DFT results

GGA-PBEsol predicts that the (10-10) facet of trigonal NiPd in P-3m1, No. 164 (4.6 Å film) has a magnetic moment per atom of 0.5 Bohr magnetons per atom.
HSE gives an atomically thin sheet of 3R-MoS2 in R3m, No. 160 (1 layer) (remark: doubtful: the step to a band edge, which was taken from another method's bands, may not hold here) a theoretical minimum direct energy gap of 2.415 eV.
PBE+D3(BJ) predicts that an atomically thin sheet of orthorhombic Sb2Se3 in Pnma, No. 62 (1 layer) has an E_vac − E_VBM of 5.2 eV. When Sb2Se3 (orthorhombic, Pbnm setting, Pnma) is measured, the ionisation energy is 5.13 eV ((100) face, XPS valence band edge and secondary electron cut-off).
GGA-PBE gives a (111) film of Rh (about 9 Å thick, with Co for the outermost Rh) a near-E_F spin polarization of -29.14 % and a maximum site-projected spin moment of 2.106 μ_B.
DFT-LDA predicts that a neutral Pt-site vacancy in rhombohedral NiPtS2 in R3m, No. 160 (28-atom cell, from the pure elements) (remark: doubtful: it includes the strain energy of another functional's geometry) has a defect formation enthalpy ΔH_f of 2.0 eV.
GGA-PBE gives trigonal Ru2CuSc3 in P-3m1, No. 164 an electronic DOS in a window of about ±0.4 eV centered on the Fermi energy of 0.521 states/eV per atom, a G_Hill of 53.99 GPa, an E_VRH of 141.6 GPa, a maximum phonon frequency at Γ (simulation cell) of 255.5 cm^-1, a directionally averaged bare plasma frequency of 3.558 eV and an intraband plasma frequency ω_p (E ∥ ab) of 3.614 eV.
GGA-PBE gives the (010) facet of orthorhombic MoW in Cmmm, No. 65 (9.0 Å film) a nearest-neighbor distance averaged over all atoms of 2.685 Å, a film thickness (nucleus to nucleus) of 6.597 Å and a shortest interatomic contact of 2.683 Å.
DFT-LDA predicts that Pb at the In position in hexagonal Al3InC3 in P-6m2, No. 187 (1 in 4) has an electronic DOS in a window of about ±0.4 eV centered on the Fermi energy of 0.273 states/eV per atom.
AM05 predicts that the neutral F interstitial in trigonal GaAlCu2S4 in P-3m1, No. 164 (32-atom cell) has a theoretical width of the largest electronic gap close to E_F of 0.803 eV and a theoretical energy gap between occupied and unoccupied states of 0.000 eV.
GGA-PBEsol gives orthorhombic TiZrO4 in Pmc21, No. 26 a lattice constant a of 3.854 Å, a b-axis lattice constant of 9.348 Å and a cell parameter along the c axis of 6.127 Å.
GGA-PBEsol predicts that a (110) thin film of Nb (about 9 Å thick, with W for the outermost Nb) has a WF of 4.8 eV.
GGA-PBEsol predicts that orthorhombic RuAsP in Pmn21, No. 31 (remark: without LO-TO splitting) has a highest Γ-point phonon frequency of 460 cm^-1.
AM05 gives Te at the Sb position (site 3 of 4) in rhombohedral In5AsSb4 in R3m, No. 160 (25% Te) an electronic DOS in a window of about ±0.4 eV centered on the Fermi energy of 0.243 states/eV per atom.
GGA-PBE predicts that Cd4S3Te in Pmm2 has a mean atomic volume of 28 Å³/atom.
r²SCAN+D3(BJ)-ATM gives an atomically thin sheet of rhombohedral WSTe in R3m, No. 160 (2 layers) (remark: doubtful) a conduction band minimum below the vacuum level of 5.8 eV.
DFT-LDA predicts that Mg at the In position in cubic In2ZnS4 in Fd-3m, No. 227 (12.5% Mg) has a lattice constant a of 10.42 Å, an average distance from the dopant site to its 6 nearest neighbors of 2.532 Å and a volumetric strain based on volume per atom of -1.143 %.
r²SCAN gives tetragonal TaGaSr2O6 in I4/m, No. 87 a mean atomic volume of 12 Å³/atom. When it is measured, the volume is 12.27 Å³/atom (298 K, diffraction).
DFT-LDA predicts that Heusler Pd2LiGe in Fm-3m, No. 225 has an electronic DOS in a window of about ±0.4 eV centered on the Fermi energy of 0.436 states/eV per atom.
r²SCAN+D3(BJ)-ATM+SOC predicts that a sheet of PdPtBrCl3 (remark: doubtful: it includes the strain energy of another functional's geometry) has a formation energy of -0.5 eV per atom.
r²SCAN predicts that Zr substituting for Hf in HfNi3 in P63/mmc (1 in 6) has an electronic DOS in a window of about ±0.4 eV centered on the Fermi energy of 0.363 states/eV per atom.
rSCAN predicts that an atomically thin sheet of Sn2ZrSe3S3 (remark: doubtful) has an E_vac − E_VBM of 6.6 eV.
GGA-PBEsol predicts that the (10-11) facet of ilmenite-type SnZnO3 in R-3, No. 148 (8.8 Å film) has a theoretical minimum direct energy gap of 1.201 eV. In the lab, bulk SnZnO3 (R-3) shows an optical gap of 3.7 eV (at an unstated temperature, by optical absorption).
r²SCAN gives the (111) facet of L12 Ir3Zr in Pm-3m, No. 221 (11.5 Å film) (remark: doubtful: it includes the strain energy of another functional's geometry) a surface energy γ of 2.6 J/m².
PBEsol+D3(BJ) predicts that face-centered cubic Au has an electronic DOS in a window of about ±0.2 eV centered on the Fermi energy of 0.276 states/eV per atom and an average electron speed at the Fermi level of 13.58 10⁵ m/s.
GGA-PBEsol gives a neutral Ti-site vacancy in orthorhombic TiHfSi4 in F222, No. 22 (36-atom cell, from the pure elements) a defect formation enthalpy ΔH_f of 4.4 eV.
GGA-PBEsol predicts that the (11-20) facet of rhombohedral GdRbSe2 in R-3m, No. 166 (6.3 Å film) has a surface energy γ of 0.6 J/m².
GGA-PBE predicts that Te at the Sb position (site 1 of 7) in monoclinic Al3Ga4Sb7 in Cm, No. 8 (1 in 21) (remark: doubtful: it includes the strain energy of another functional's geometry) has a substitution energy E_sub of -0.2 eV.
optB86b-vdW gives the (001) facet of MnP-type PtGe in Pnma, No. 62 (15.2 Å film) a WF of 4.8 eV.
GGA-PBEsol predicts that Ga at the Cd position in antiperovskite CdNi3C (1 in 8) has a substitution energy E_sub of -1.0 eV.
r²SCAN gives a neutral Ba vacancy in ThCr2Si2-type BaPd2As2 in I4/mmm (25-atom cell, from the pure elements) (remark: doubtful: it includes the strain energy of another functional's geometry) a defect formation enthalpy ΔH_f of 4.0 eV.
GGA-PBE predicts that N at the O position (site 2 of 3) in orthorhombic Zr3GeO8 in Cmmm, No. 65 (1 in 16) has a M_tot per cell of 1 μ_B and a maximum site-projected spin moment of 0.538 μ_B.
GGA-PBEsol gives the (100) facet of orthorhombic VZrP in Pnma, No. 62 (6.6 Å film) a WF of 4.6 eV.